DFT (r2SCAN) predicts that TlGdTi2O6 (Cmc2_1) has a bulk modulus B of 58 GPa.
DFT (r2SCAN) gives ZrWRe2N6 (R3) a formation enthalpy of -0.45 eV/atom.
r²SCANh predicts that TlScTi7O16 (P1) has a magnetic moment of 0.00 μB/atom.
PBEsol, with the gap widened to HSE06's predicts that Bi2TeSe2 (P-3m1) (carriers: holes) has an optical dielectric constant ε∞ with the gap opened to match HSE06 of 17.1 and a static relative permittivity εr with the bandgap opened to match HSE06 of 63.7.
the bands' velocities (r²SCAN, with PBEsol's spin-orbit correction) gives Na2ScIn3Te6 (R-3m) a Drude plasma frequency from r2SCAN, SOC-corrected where applicable of 2.61 eV.
hybrid DFT (HSE06) gives NaY3Se4 (I4/mmm) a calculated Eg of 0.00 eV.
DFT (r2SCAN) predicts that β-ZrSi has a formation enthalpy of -0.98 eV/atom. When ZrSi (phase not stated) is measured, the formation enthalpy is -155 kJ/mol (298 K).
DFT (r2SCAN) predicts that 2H β-GaSe has an average volume per atom of 25.7 Å³/atom. Experimentally, it has a volume of 24.24 Å³/atom (diffraction).
r²SCAN with independent particles and G0W0's gap gives Mg6NbO8 (Cmme) (gap: G0W0, wavelength: 589, thickness: 500) an optical absorption coefficient α at 589 nm of 0.00 per μm, a maximum theoretical power conversion efficiency (PCE) of a solar absorber layer 500 nm thick of 3.1 % and an ion-clamped dielectric constant within the independent-particle approximation (IPA) of 3.50.
DFT (r2SCAN) predicts that Pb2ZrTiO6 (I4mm) has a ρ of 7.94 g cm⁻³, an energy relative to competing phases of 31 meV atom⁻¹ and a cohesive energy per atom of 5.92 eV/atom.
r²SCAN+U gives Cu3NiO4 (C2/m) a ρ of 6.16 g cm⁻³ and an energy relative to competing phases of 77 meV atom⁻¹.
DFT (r2SCAN) gives HfTeO5 (C2/c) a κ_lat along the a axis at 300 K from the phonon Boltzmann equation in r2SCAN of 18.01 W m-1 K-1, a lattice contribution to the thermal conductivity along b at 300 K (Boltzmann transport, r2SCAN meta-GGA) of 9.36 W m-1 K-1, a κL along c at 300 K (r2SCAN-BTE) of 8.08 W m-1 K-1, a phonon MFP at 50% of cumulative κL at 300 K from the Boltzmann transport equation with r2SCAN of 40.2 nm, an isotropic average of the lattice thermal conductivity tensor at 300 K without isotopic disorder (phonon Boltzmann equation, r2SCAN meta-GGA) of 12.55 W m-1 K-1 and a Γ_4ph/Γ_total of heat-carrying phonons at 300 K (r2SCAN, BTE) of 6.4 %.
Boltzmann equation in the hybrid HSE06 gives Eu2BN2Br (R-3m) a relative coherence contribution to the lattice thermal conductivity at 300 K (BTE, HSE06) of 2.05 % and a mean ratio of phonon linewidth to phonon frequency at 300 K from the Boltzmann equation with HSE06 force constants of 1.73 %.
DFT (r2SCAN) predicts that K2BaYSe3I (P2_1/m) has a magnetic moment of 0.00 μB/atom.
DFT (r2SCAN) gives Lu3TaO7 (C222_1) a bulk modulus B of 160 GPa.
DFT (r2SCAN) gives Rh4BeSi2 (Pnma) a slope of wavenumber versus pressure for the highest mode at the Brillouin zone centre of 3.34 cm⁻¹ per GPa, a mode Grüneisen parameter γi for the highest zone-centre optical mode of 1.73, a Raman pressure coefficient ∂ω/∂p (highest-frequency Raman line) of 3.34 cm⁻¹ per GPa, a γ_min for Γ-point modes with ω > 50 cm⁻¹ of 1.33, a bulk modulus under hydrostatic pressure of 234 GPa and a frequency of the highest optical mode at q = 0 neglecting LO–TO splitting of 452 cm^-1.
hybrid DFT (HSE06) predicts that Na2AuP (C2/c) has an average volume per atom of 24.0 Å³/atom.
r²SCAN with the gap of HSE06, with independent particles gives TiIrBi (F-43m) a film extinction coefficient at 365 nm of 2.44 and a film refractive index at 365 nm of 2.96.
DFT (r2SCAN) gives Pd5BH4 (I4/m) an average volume per atom of 9.3 Å³/atom.
r²SCAN+U gives W3O8 (P2_1) a rigidity modulus of 34 GPa and an E-modulus of 92 GPa.
r²SCAN+rVV10 gives AgBiHg2Ti4O12 (Immm) a bulk modulus B of 211 GPa.
DFT (r2SCAN) gives D019 Fe3Sn (P63/mmc) a ρ of 8.39 g cm⁻³, an energy relative to competing phases of 64 meV atom⁻¹, a cohesive energy per atom of 4.25 eV/atom and a total DOS at the Fermi energy of 0.56 per eV per atom.
r²SCAN with the coupling to phonons predicts that Mo6IrGe (Pm-3) has an electronic specific heat coefficient γ calculated with r2SCAN of 9.76 mJ/(mol K²).
r²SCAN+rVV10 gives a (110) slab of K4GeTe4 (P-43n) a surface energy σ of 0.39 J m⁻².
r²SCAN+rVV10 predicts that Mg2CdZnTe4 (Cm) has a formation enthalpy of -0.77 eV/atom.
r²SCAN, for the best-conducting or the mean polarisation gives MgSc3CrZr3N8 (P2/m) a lowest plasmon resonance energy (max-conductivity or avg. polarization) of 1.69 eV.
r²SCAN+rVV10 gives InAl2BiSb2 (P3m1) (remark: without spin-orbit coupling) a calculated Eg of 0.25 eV.
DFT (r2SCAN) gives Co4Cr2O9 (Pbcn) a ρ of 6.27 g cm⁻³, an energy relative to competing phases of 68 meV atom⁻¹ and a cohesive energy per atom of 5.06 eV/atom.
DFT (r2SCAN) predicts that MgSiAs2 (Pna2_1) has a rigidity modulus of 32 GPa and an E-modulus of 82 GPa.
r²SCAN+rVV10 predicts that Ba2CaBi2 (Pnma) has a ρ of 5.69 g cm⁻³, an energy relative to competing phases of 7 meV atom⁻¹ and a cohesive energy per atom of 3.50 eV/atom.
DFT (r2SCAN) predicts that GeB3 (Imma) has a formation enthalpy of -0.01 eV/atom.
DFT (r2SCAN) gives Nd2NiPdO5 (P2/m) an average volume per atom of 13.0 Å³/atom.